DFT results

Task: estimate the PBE result for YbMg$_{2}$SbBi (space group P3m1, No. 156) (-2.25% strain along [0001], no Poisson relaxation) (remark: without LO-TO splitting).
Answer: top optical phonon 232 cm-1

Task: estimate the GFN1-xTB (tight binding) result for AlB$_{7}$N$_{4}$P$_{4}$ (space group Pmm2, No. 25) (remark: without LO-TO splitting).
Answer: top optical phonon 1215 cm-1

In the lab, unstrained BaF2 (fluorite, Fm-3m) shows a highest zone-centre phonon of 240.9 cm⁻¹ (single crystal, 300 K, Raman spectroscopy).
Task: estimate the PBEsol result for BaF2 (space group Fm-3m) (on the lattice of SrF2) (remark: without LO-TO splitting).
Answer: top optical phonon 346 cm-1

In the lab, InSe (P-6m2) shows a highest zone-centre phonon of 226 cm⁻¹ (Raman scattering).
Q: What does CHGNet 0.3.0+D3(BJ) (machine-learned potential) give for ε-InSe (space group P-6m2) (remark: without LO-TO splitting)?
A: The top optical phonon is 167 cm-1.

Q: What does PET-OMAD-S (machine-learned potential) give for the tantalum vanadium nitride TaVN$_{2}$ (space group P$\bar{6}$m2, No. 187) (-2% isotropic strain within the (0001) plane) (remark: without LO-TO splitting)?
A: The top optical phonon is 649 cm-1.

Experiment gives unstrained PbS (Fm-3m) a highest zone-centre phonon of 65 cm⁻¹ (at 300 K).
Task: estimate the r2SCAN result for galena (PbS) (space group Fm$\bar{3}$m, No. 225) (+2.4% strain along [001], no Poisson relaxation) (remark: without LO-TO splitting).
Answer: top optical phonon 59 cm-1

Task: estimate the LDA result for TiMoS3Se (space group P3m1) (remark: without LO-TO splitting).
Answer: top optical phonon 451 cm-1

Task: estimate the PBEsol result for a two-dimensional crystal of hafnium tin selenide HfSnSe$_{4}$ (cell parameters taken from HfSnS$_{4}$) (remark: without LO-TO splitting).
Answer: top optical phonon 243 cm-1

Q: What does PET-MAD-S 1.6+D3(BJ) (machine-learned potential) give for half-Heusler YPtBi (under uniaxial strain of -1% in the [111] direction) (remark: without LO-TO splitting)?
A: The top optical phonon is 164 cm-1.

Q: What does SevenNet-l3i5 (machine-learned potential) give for Cd$_{2}$Ge$_{2}$S$_{3}$Te (space group Pmmm, No. 47) (remark: without LO-TO splitting)?
A: The top optical phonon is 240 cm-1.

Task: estimate the PET-OMat-S (machine-learned potential) result for the ruthenium palladium nickel silicide RuPd$_{2}$NiSi$_{8}$ (space group Cm, No. 8) (remark: without LO-TO splitting).
Answer: top optical phonon 374 cm-1

Q: What does PET-MAD-S 1.6 (machine-learned potential) give for the hafnium sulfide Hf$_{2}$S (space group P6$_{3}$/mmc, No. 194) (remark: without LO-TO splitting)?
A: The top optical phonon is 312 cm-1.